| Compound | Space group | System | experiment | Theory | Remark | Result |
|---|---|---|---|---|---|---|
| Ge7S2SeTe4 | Cm | neutral S-on-Ge antisite (site 7 of 7), 42-atom cell, from the pure elements | - | r2SCAN | doubtful: it includes the strain energy of another functional's geometry | ΔE_f 0.92 eV |
| HfZr4Zn (1 1 0) surface | P4/mmm | 8.9 Å thick film | - | r2SCAN | - | D(E) averaged from about 0.2 eV below to about 0.2 eV above E_F 1.522 states/eV per atom |
| SrGeV2O8 | C2/m | (110) surface, 9.2 Å film | - | SCAN+rVV10 | - | valence band maximum below the vacuum level 8.52 eV |
| CoPt2Ge4 | C2/m | - | - | r2SCAN+rVV10 | - | volume 15.8 Å^3/atom |
| AlB2-type magnesium diboride | - | niobium-for-magnesium substitution (Nb_Mg), 25% Nb substitution | - | PBEsol+SOC | - | D(E) averaged from about 0.4 eV below to about 0.4 eV above E_F 0.287 states/eV per atom |
| RuNi2Al3 | P-3m1 | germanium-for-aluminum substitution (Ge_Al) (next to 6 Ni and 2 Ru), substitution level 1/18 | - | HSE06 | - | D(E) averaged from about 0.4 eV below to about 0.4 eV above E_F 0.373 states/eV per atom |
| La2C2N4O | C2/c | strontium-for-lanthanum substitution (Sr_La), substitution level 1/8 | - | r2SCAN | - | lattice constant a 13.53 angstrom; length of lattice vector b 6.280 angstrom; c 6.132 angstrom; average bond length at the dopant site (8 nearest neighbors) 2.719 angstrom; volume change per atom 0.715 % |
| LiSr2RuO6 | Fm-3m | neutral lithium on the ruthenium site (Li_Ru), 40-atom host supercell, chemical potentials taken from the elemental phases | - | PBEsol | - | ΔE_f 7.51 eV |
| MnFe4Ni5 (1 1 0) surface | P4/m | 11.7 Å thick film | - | r2SCAN | - | work function φ 4.13 eV |
| Hf3TiBi4 | Pmmn | sheet, 2 layers | - | HSE06+D3(BJ) | - | calculated VBM–CBM gap 0.00 eV |
| ordered MoSSe0.5Te0.5 | Pm | two-dimensional crystal, layer count 2 | - | rVV10 | - | calculated VBM–CBM gap 0.66 eV |
| Ba2Sr7 (0001) surface | P-3m1 | 12.3 Å thick film | - | r2SCAN+D3(BJ)+SOC | - | work function φ 2.54 eV |
| UB2O6 | C2/c | - | volume 12.85 Å³/atom (diffraction) | rVV10 | - | volume 12.9 Å^3/atom |
| H4FeNBr3 | P63 | - | - | HSE06 | doubtful | calculated widest band gap in the vicinity of the Fermi level 2.856 eV |
| AlB2-type scandium diboride (10-11) surface | - | 8.5 Å thick film | ScB2 (P6/mmm): work function 2.9 eV (Richardson constant 4.6, thermionic emission) | PBEsol | - | work function φ 3.86 eV |
| AuInSn | Cm | zinc-for-indium substitution (Zn_In) (site 2 of 4), substitution level 1/12 | - | PBEsol | - | D(E) averaged from about 0.4 eV below to about 0.4 eV above E_F 0.376 states/eV per atom |
| HfZrSn | Pnma | neutral Hf-on-Sn antisite, 24-atom cell, from the pure elements | - | AM05 | doubtful: it includes the strain energy of another functional's geometry | ΔE_f 1.72 eV |
| CrIr2Rh (1 0 0) surface | Ama2 | 8.5 Å thick film | - | PBEsol | doubtful | total magnetic moment per atom 0.12 μ_B/atom |
| V2WMo2 (0001) surface | R-3m | 17.7 Å thick film | - | LDA | - | D(E) averaged from about 0.2 eV below to about 0.2 eV above E_F 0.773 states/eV per atom |
| Zr6Ru5Pd | Immm | - | - | PET-MAD-S 1.6 (machine-learned potential) | - | bulk modulus B_0 135 GPa |
| GdNi4As2 (1 0 0) surface | P42/mnm | 10.8 Å thick film | - | PBEsol+U | - | work function φ 4.63 eV |
| SrB2F8 | C2/m | Si substituting for B, 1 in 8 | - | r2SCAN+D3(BJ)-ATM | - | substitution energy E_sub 2.20 eV |
| Ca2LaCu (1 1 0) surface | P4mm | 7.6 Å thick film | - | HSE06 | - | D(E) averaged from about 0.2 eV below to about 0.2 eV above E_F 0.901 states/eV per atom |
| ordered CdSi0.5Ge0.5P1.5As0.5 | P1 | - | - | WC | - | direction-averaged hole mass m_h (harmonic mean) 0.179 m0 |